Computed values

1. Sr2VWO6 (No. 225): DFT (r2SCAN) μ0M 0.00 T, absolute DOS spin polarization at EF 0.00 %
2. L12-ordered CoPd3: DFT (r2SCAN) μ0M 0.64 T, absolute DOS spin polarization at EF 70 %, min(E_non-FM) − EFM 88 meV per magnetic atom; vs observed: CoPd3 (alloy, Fm-3m): saturation moment per atom = 0.85 μB (magnetic induction)
3. FeAl (No. 123): DFT (r2SCAN) μ0M 0.00 T, absolute DOS spin polarization at EF 0.00 %, min(E_non-FM) − EFM -180 meV per magnetic atom
4. Fe5O6 (No. 2): r2SCAN+U μ0M 0.00 T, min(E_non-FM) − EFM -93 meV per magnetic atom
5. Ni5Cu2Be5Zn2 (P4mm): DFT (r2SCAN) (remark: the magnetic order is undecided) μ0M 0.01 T